Hf2 S1 Se2 Te1 in Pm, no. 6, 2D sheet, 3 ML; DFT (r2SCAN) (remark: doubtful); work function: 4.98 eV
Co-Ni compound Co2Ni in P-3m1, no. 164, (0001) face, 12.0 Å slab; vdW-DF2; work function: 5.07 eV
CoNiSi2 in Pmn21, (010) surface, 15.6 Å film; DFT-PBEsol; work function: 4.97 eV
Ti-V-Mn-Co compound TiVMnCo in P4mm, no. 99, (1 1 0) face, 6.2 Å slab; DFT-PBEsol; work function: 4.16 eV
palladium nickel silicide (PdNiSi2) in Pmn2_1, no. 31, (0 1 0) face, 10.7 Å slab; DFT-PBEsol; work function: 4.79 eV
Br1 Cl1 Zr1 in P4/nmm, no. 129, (1 0 0) face, 11.6 Å slab; DFT-PBE; work function: 3.81 eV
FeSe in P4/nmm, sheet, 3 layers; rev-vdW-DF2 (remark: doubtful); work function: 4.58 eV; vs experiment: FeSe (P4/nmm): work function = 5.05 eV (on the (001) face, by laser photoemission, on a cleaved crystal)
As2 B3 Sb1 in Imm2, no. 44, (0 1 0) face, 5.2 Å slab; DFT-PBEsol; work function: 5.09 eV
dhcp Cu, (10-10) face, 8.9 Å slab; DFT-PBE; work function: 4.61 eV; vs experiment: Cu (Fm-3m): work function = 4.7 eV (approximate value, photoelectric)
S4 Se2 Sn1 Ta1 Zr1, 2D sheet; DFT-PBE; work function: 5.53 eV
3R-NbS2 in R3m, no. 160, 2D sheet, 1L; rev-vdW-DF2; work function: 6.24 eV
WC-type MoN in P-6m2, (11-20) surface, 5.7 Å film; DFT-PBE; work function: 4.34 eV; vs experiment: MoN (phase not stated): work function = 5.33 eV (capacitor top electrode material)
copper oxide (CuO), (101) slab, ≈8-Å-thick layer; PBE+D4; work function: 5.34 eV
Ru-Ni compound RuNi in R-3m, no. 166, (10-10) face, 6.0 Å slab; DFT (r2SCAN); work function: 4.78 eV
Ni-Fe compound NiFe, (110) slab, ~9 Å thick ({100} of the parent cubic lattice), outermost Fe replaced by Al; DFT-PBE; work function: 4.56 eV
ordered TiGe0.5Si1.5 in C2, no. 5, (1 0 0) face, 6.3 Å slab; vdW-DF-cx; work function: 4.35 eV
TiPtSi in Pnma, (001) surface, 14.7 Å film; DFT (LDA); work function: 4.22 eV
C, B_C center in a sheet, +2% in-plane biaxial strain, 3.12% B doping; hybrid DFT (HSE06); work function: 5.27 eV
Ir-Ni compound Ir2Ni, (0001) slab, ~13 Å thick ({111} of the parent cubic lattice), outermost Ir replaced by Pd; RPBE; work function: 4.88 eV
Th-Tl compound ThTl3 in Pm-3m, no. 221, (1 1 1) face, 5.5 Å slab; r2SCAN+SOC; work function: 3.63 eV
Ta-V-Ru compound TaVRu2 in P4/mmm, no. 123, (1 1 0) face, 6.2 Å slab; DFT (r2SCAN); work function: 4.71 eV
CoCu4 in C2/m, (100) surface, 10.9 Å film; DFT-PBEsol; work function: 4.78 eV
ordered Ga0.5In0.5N in R-3m, no. 166, (11-20) face, 6.3 Å slab; PBE+D3(BJ); work function: 4.53 eV
hcp Ag in P63/mmc, (0001) surface, 11.8 Å film; WC; work function: 4.59 eV; vs experiment: Ag (fcc polycrystalline, Fm-3m): work function = 4.4 eV (UPS)
V2PAsS6 in Cm, sheet, 1 layer; DFT (LDA) (remark: doubtful); work function: 4.92 eV
Pd-Ni compound PdNi3, (110) slab, ~8 Å thick ({111} of the parent cubic lattice), outermost Pd replaced by Pt; DFT-PBEsol; work function: 5.38 eV
ordered SnSe0.5Te0.5 in R-3m, no. 166, (11-20) face, 6.5 Å slab; DFT-PBEsol; work function: 4.22 eV
Sc-Nb-Ga compound ScNbGa2 in P4/mmm, no. 123, (1 1 0) face, 10.2 Å slab; DFT-PBE; work function: 3.69 eV
TaNbN2 in P-6m2, (11-20) surface, 5.9 Å film; DFT-PBEsol; work function: 3.98 eV
chromium fluoride (CrF2) in P2_1/c, no. 14, (0 0 1) face, 4.7 Å slab; DFT (r2SCAN); work function: 4.95 eV
Li-Pt-Ga compound Li2PtGa in F-43m, no. 216, (1 1 0) face, 4.2 Å slab; DFT-PBEsol; work function: 3.51 eV
Ge1 N4 Sn2 in P2_1/m, no. 11, (0 1 0) face, 5.0 Å slab; vdW-DF-cx; work function: 5.57 eV